First-principles data

Within DFT (PBEsol), rhombohedral InAgBr2 (R3m) (remark: doubtful) is found to have a mean electron effective mass of 0.62 electron masses. Within r²SCAN+D4, cubic Cs2Te (Fm-3m) is found to have a volume of 59.4 Å³ per atom. Within GW (G₀W₀@PBE), cubic SrTiO3 (Pm-3m) (at 12 GPa) is found to have a computed smallest direct gap of 3.735 eV. Experimentally, SrTiO3 (cubic perovskite, Pm-3m) at ambient pressure has a smallest direct gap of 3.75 eV. ScInAl2N4 (P2/m) (-1% biaxial strain in the (001) plane) was studied in DFT (PBE), where its lattice constant a equals 5.240 Å, its lattice constant b equals 3.054 Å, its lattice constant c equals 5.381 Å, its density equals 5.501 g/cm³, its mean distance to the nearest neighbour equals 2.113 Å and its shortest distance from Al to its first shell of neighbours equals 2.068 Å. Within GFN1-xTB (tight binding), trigonal WMo3S3Se5 (P3m1) ((0001) plane strained biaxially by +1.5%) is found to have a mean electron effective mass of 0.87 electron masses. Within DFT-LDA, orthorhombic Sb4S3Te3 (Immm) (pressurized to 2 GPa) is found to have a volume of 24.7 Å³ per atom. Within PET-MAD-S 1.6 (machine-learned potential), β-SiC is found to have an energy relative to the R3m structure of -2.43 meV/atom. Within rev-vdW-DF2, monoclinic W3MoSe4Te4 (Pm) (+2.4% uniaxial strain parallel to [100]) is found to have a hole mass (harmonic mean over directions) of 1.226 m_e, an energy relative to the unstrained cell of 5.535 meV/atom and a uniaxial stress, positive in tension of 3.185 GPa. Within rVV10, AlB3N4 (Amm2) (at 2 GPa) (remark: doubtful) is found to have a hole mass (harmonic mean over directions) of 1.326 m_e. L10 FePt (P4/mmm) (+1.6% biaxial strain in the (001) plane, other dimensions held) was studied in DFT (PBE), where its net magnetic moment equals 1.68 μB per atom. Experimentally, unstrained FePt (P4/mmm) has a net moment of 1.7 μB/atom. tetragonal HfNbN2 (P4/mmm) was studied in r2SCAN meta-GGA, where its bulk modulus equals 303 GPa. CdHg2Zn2S5 (Imm2) (+1.5% biaxial strain in the (010) plane) was studied in HSE06@PBE, where its computed smallest direct gap equals 1.528 eV.